compound & symmetry & functional & volume [A^3/atom] & lab value \\
\hline
Ag1 Cl6 Fr2 Sc1 & Fm$\bar{3}$m & PET-MAD-S 1.6 (machine-learned potential) & 29.0 & - \\
Ag1 Cd2 F12 K1 La2 & P$\bar{6}$ & r2SCAN & 13.8 & - \\
Ge1 O4 Pb2 & Fddd & BEEF-vdW & 17.3 & - \\
Ca1 Cd2 O6 Te1 & R3 & HSE06 & 13.2 & - \\
Fe2 S2 Se1 Te1 & Pm & r2SCAN & 16.4 & - \\
Ti2FeIr & Fm-3m & PBEsol & 13.7 & - \\
Al3 Ca1 Ge2 Pd1 Sr2 & Amm2 & LDA & 21.0 & - \\
La2ScAlO6 & R-3 & HSE06 & 12.0 & - \\
Ni5 Ti1 & Cmmm & SevenNet-0 (machine-learned potential) & 11.3 & - \\
B1 C1 In1 V5 & Imm2 & HSE06 & 12.2 & - \\
Ga1 Hf1 Pt6 & P4/mmm & TM & 15.3 & - \\
N3 Ti1 Zr2 & P$\bar{6}$2c & MACE-MPA-0 (machine-learned potential) & 12.3 & - \\
Pt2 Ta1 & Pnma & SevenNet-0 (machine-learned potential) & 16.3 & Pt2 Ta1 (Cmcm): volume 15.90 Å³/atom (diffraction) \\
Fe2 Ge3 La2 Si1 & Pm & SevenNet-0 (machine-learned potential) & 19.2 & - \\
Hf2Zr4GaSb2 & Amm2 & PBEsol & 21.1 & - \\
In3AlSb2As2 & Amm2 & PBEsol & 30.0 & - \\